Simulation summary

compound & symmetry & system & measured & method & remark & result \\
\hline
trigonal Fe2Co3Ga & P-3m1 & +3% biaxial strain in the (0001) plane & - & PBEsol+DMFT & - & maximum long-time d-shell magnetic moment in the paramagnetic phase 2.570 Bohr magnetons; max. instantaneous d moment 2.785 Bohr magnetons \\
orthorhombic Zr6FeCd5 & Immm & at 6 GPa & - & r2SCAN+SOC & - & calculated band gap Eg 0.0 eV \\
rhombohedral CuInSTe & R3m & - & - & DFT (PBEsol) & - & density of states N(E) averaged over approximately EF ± 0.2 eV 0.275 states/eV per atom; polycrystalline shear modulus in the Voigt-Reuss-Hill approximation 15.25 GPa; Young's modulus E in the Hill approximation 42.14 GPa; elastic constant C11 81.23 GPa; elastic constant C12 56.38 GPa; elastic constant C13 40.73 GPa \\
tetragonal PbGa2 & I4/mmm & - & - & DFT (PBEsol) & - & compression modulus 53 GPa \\
orthorhombic PdSi & - & at 3 GPa & PdSi (B31, Pnma) at ambient pressure: band gap 0 eV (a metal, no gap) & HSE06 hybrid DFT & - & calculated band gap Eg 0.0 eV \\
tetragonal NaLiZnTe2 & I-4m2 & - & - & RPA@r2SCAN & doubtful: it includes the strain energy of another functional's geometry & E_f -0.9 eV/atom \\
ScSi2 & Cmcm & - & - & DFT (PBEsol) & - & E_f -0.6 eV/atom \\
Ga2Al3N4P & I-4m2 & - & - & PET-OMAD-S (machine-learned potential) & - & lowest optical-branch frequency at the BZ center (negative for an imaginary mode) 101.0 1/cm \\
tetragonal SbSeO & I4/mmm & - & - & DFT (PBEsol) & - & lowest optical-branch frequency at the BZ center (negative for an imaginary mode) -47.30 1/cm \\
AlBPSb & Pm & -3% biaxial strain in the (001) plane & - & SCAN & - & volume per atom 19 Å³/atom \\
monoclinic Be3SeTe2 & Cc & - & - & DFT (PBEsol) & doubtful & effective mass of electrons 0.34 m_0 \\
α-Co & P63/mmc & - & saturation moment per atom 1.72 μB (bulk) & DFT (PBEsol) & - & total magnetic moment per atom 1.6 μB per atom \\
Pb4ZnS5 & R-3m & on the lattice of Pb4CdS5 & - & HSE06 hybrid DFT & - & calculated band gap Eg 0.9 eV \\
orthorhombic BaCoBi2 & Cmcm & - & - & optPBE-vdW & doubtful: it includes the strain energy of another functional's geometry & E_f -0.3 eV/atom \\
rhombohedral InBiSe2 & R3m & +1.5% uniaxial strain along [1-100] & - & rSCAN & - & hole effective mass (harmonic mean over directions) 0.234 m_0 \\
monoclinic RbKMoCl4Br2 & C2 & +2.4% uniaxial strain along [001] & - & HSE06 hybrid DFT & - & maximum site-projected spin moment 1.528 Bohr magnetons \\
rhombohedral Ti2Se3 & R-3m & +2% uniaxial strain along [11-20], other dimensions held & - & optB88-vdW & - & calculated band gap Eg 0.0 eV \\
tetragonal Pd4CoNiIn6 & I4/mmm & - & - & r2SCAN+rVV10 & - & E_f -0.4 eV/atom \\
MgGeO3 & R3 & -3.6% biaxial strain in the (0001) plane & unstrained MgGeO3 (C2/c): volume 10.88 Å³/atom (293 K, diffraction) & r2SCAN meta-GGA & - & volume per atom 9 Å³/atom \\
stannite Cu2ZnSiTe4 & I-42m & +2.4% biaxial strain in the (001) plane & - & optB88-vdW & - & volume per atom 29 Å³/atom \\
orthorhombic C5H3Cl2N & Fmm2 & - & - & HSE06+D3(BJ) & - & calculated smallest valence-to-conduction band gap at the same k-point 5.087 eV \\
trigonal HfPt2S2Se4 & P3m1 & -1.6% biaxial strain in the (0001) plane & - & rev-vdW-DF2 & - & E_strain 5.489 meV atom⁻¹; mean in-plane stress σ∥ (positive = tensile) -2.553 GPa \\
hexagonal TiCrP & P-62m & +2.4% biaxial strain in the (0001) plane & - & HSE06 hybrid DFT & - & calculated band gap Eg 0.0 eV \\
orthorhombic La3Ni2Ge2 & Immm & - & - & DFT (PBEsol) & - & E_f -0.6 eV/atom \\